DFT results

With PET-OMAD-S (machine-learned potential), we obtain for ordered In0.25Ga0.25Sc0.5N (#160) a volume of 13.8 Å3/atom.

Calculations on Cd3HgTe6Zn2 (#156) (pressure: 3 GPa) with DFT-PBEsol yield a hole eff. mass (directional harmonic avg.) of 0.124 mₑ.

Calculations on Co3Ni2Si10 (Immm) (+2.4% uniaxial strain along [100]) with DFT-PBE yield an electronic density of states near the Fermi level (within about 0.4 eV) of 0.230 states/eV per atom, a strain energy of 4.937 meV per atom and a σ (uniaxial, tension positive) of 5.039 GPa.

Calculations on Al5CoTaTi (#123) with DFT-PBE yield a volume of 15.2 Å3/atom.

Calculations on CO6Si2 (#5) (+1.2% [010] uniaxial strain) with DFT-PBE yield a hole eff. mass (directional harmonic avg.) of 2.569 mₑ.

With DFT-PBEsol, we obtain for thenardite (Na2SO4) (Fddd) (+1.5% biaxial strain in the (001) plane) a me* of 0.53 mₑ.

With DFT-PBEsol, we obtain for ScGaO3 (P63/mmc) (-1% biaxial strain in the (0001) plane) a me* of 0.37 mₑ.

With LAK, we obtain for Heusler Co2GeMn a magnetic moment per atom of 1.27 μB per atom. In experiments on Co2GeMn (Fm-3m), the saturation moment per atom is 1.28 μB (L21, spontaneous magnetisation at 4.2 or 5 K).

Calculations on AlGaNP (#25) with DFT-PBEsol yield a softest optical mode frequency at q = 0 (negative if unstable) of 150.8 cm^-1.

With DFT-PBEsol, we obtain for SnSeO4 (Pnma) a volume of 15.5 Å3/atom.

With r²SCAN+SOC, we obtain for cubic K2TeCl6 (Fm-3m) a hole eff. mass (directional harmonic avg.) of 1.722 mₑ.

Calculations on NbO4Ti (#44) with SevenNet-l3i5 (machine-learned potential) yield a G_Hill of 20.98 GPa, a Young's modulus E in the Hill approximation of 58.92 GPa, a VRH Poisson's ratio of 0.404, a longitudinal acoustic velocity (polycrystalline average) of 6.541 km s⁻¹, a speed of sound (shear waves, polycrystal) of 2.621 km s⁻¹ and a Debye temperature (elastic) of 333.9 K.

With rSCAN, we obtain for Al2GaNi2 (#156) an electronic density of states near the Fermi level (within about 0.2 eV) of 0.248 states/eV per atom.

Calculations on V3Si (Fm-3m) with SevenNet-l3i5 (machine-learned potential) yield a softest optical mode frequency at q = 0 (negative if unstable) of 186.3 cm^-1.

With AM05, we obtain for BaBrSb (#43) a formation energy per atom of -1.10 eV per atom.

Calculations on ordered Hf0.125Zr0.75Ti0.125N (#10) with DFT-PBE yield an electronic density of states near the Fermi level (within about 0.4 eV) of 0.339 states/eV per atom.

Calculations on cotunnite hafnium oxide ((010) in-plane biaxial strain of -2%) with DFT (LDA) yield a volume of 9.3 Å3/atom. In experiments on unstrained HfO2 (P21/c), the volume is 11.53 Å³/atom (diffraction).

With DFT-r2SCAN, we obtain for RbMn3F10 (Pmma) a magnetic moment per atom of 0.86 μB per atom.

With EAM (force field), we obtain for AlCoCu (#216) ((111) in-plane biaxial strain of +0.5%) a strain energy of 0.042 meV per atom and a half-trace of the in-plane stress tensor (compression negative) of 0.090 GPa.

With rigid-ion Morse (force field), we obtain for Ba2ZrTiO6 (P4/mmm) (-2.25% biaxial strain in the (001) plane) a strain energy of 15.94 meV per atom and a half-trace of the in-plane stress tensor (compression negative) of -8.657 GPa.

With PBE+D3(BJ), we obtain for CsCl-type CsBr (Pm-3m) (at 2 GPa) a volume of 35.8 Å3/atom.

With DFT-PBE, we obtain for an isolated sheet of Pt2S6V a formation energy per atom of -0.45 eV per atom.

Calculations on CuIn2Sn2 (C2/c) with SevenNet-l3i5 (machine-learned potential) (remark: without LO-TO splitting) yield an ω_max(Γ) of 143 cm^-1.

With DFT-PBE, we obtain for ordered Mg0.25Zn0.75O (#215) (-3% [001] uniaxial strain) a volume of 12.3 Å3/atom.